First-principles data

Formula  Symmetry  System  Functional  Result  measured
bismuthinite (bismuth(III) sulfide)  #62  2D sheet, 2 layers  r2SCAN+D3(BJ)  ionization potential 5.71 eV  -
gallium(II) selenide  -  2D sheet  PBEsol+D3  electron affinity 3.54 eV  -
dimanganese phosphide  #189  -  PW91  density of states within about 0.4 eV of the Fermi level 0.839 states/eV per atom; spin polarisation near the Fermi level 31.53 %; largest spin moment on one atom 2.728 μB  ordered moment = 0.02 μB (hexagonal, for Mn, 4.2 K, Mn I site)
(0001) trigonal tellurium surface  -  6.0 Å film  WC  calculated smallest direct gap 0.831 eV  bulk Te (P3121): band gap = 0.34 eV (298 K)
Rb2BiSbAl2O7  #156  -  SevenNet-0 (machine-learned potential)  shear modulus (Hill average) 16.15 GPa; Young's modulus (Hill average) 42.62 GPa; highest zone-centre vibration of the computed cell 910.6 cm⁻¹; energy of mixing from Rb2Sb2Al2O7 and Rb2Bi2Al2O7 in the P-3m1 structure -2.957 meV/atom; Poisson's ratio (Hill average) 0.319; longitudinal speed of sound in a polycrystal 3.706 km/s  -
wurtzite aluminum nitride  -  -  GGA-PBE  volume 10.6 Å³ per atom  volume = 10.43 Å³/atom (diffraction)
vacancy-ordered double perovskite K2PtBr6  Fm-3m  -  GGA-PBE  volume 32.5 Å³ per atom  volume = 30.80 Å³/atom (diffraction)
SnSi2  I41/amd  (100) surface, 4.1 Å film, hydrogen-capped  HSEsol  ionization potential 5.17 eV  -
ordered AlP0.25As0.75  #6  -  r2SCAN meta-GGA  bulk modulus 79 GPa  -
InGaO3  R-3  (0001) surface, 18.8 Å film  HSE06@PBE  calculated band gap 3.31 eV  bulk InGaO3 (β-Ga2O3 type, C2/m): band gap = 3.3 eV (approximate)
(110) thortveitite-type magnesium pyroarsenate surface  -  10.3 Å film  GGA-PBE  surface energy 0.42 J/m²  -
(11-20) ordered GaP0.5Sb0.5 surface  #156  4.1 Å film  GGA-PBEsol  ionization potential 5.37 eV  -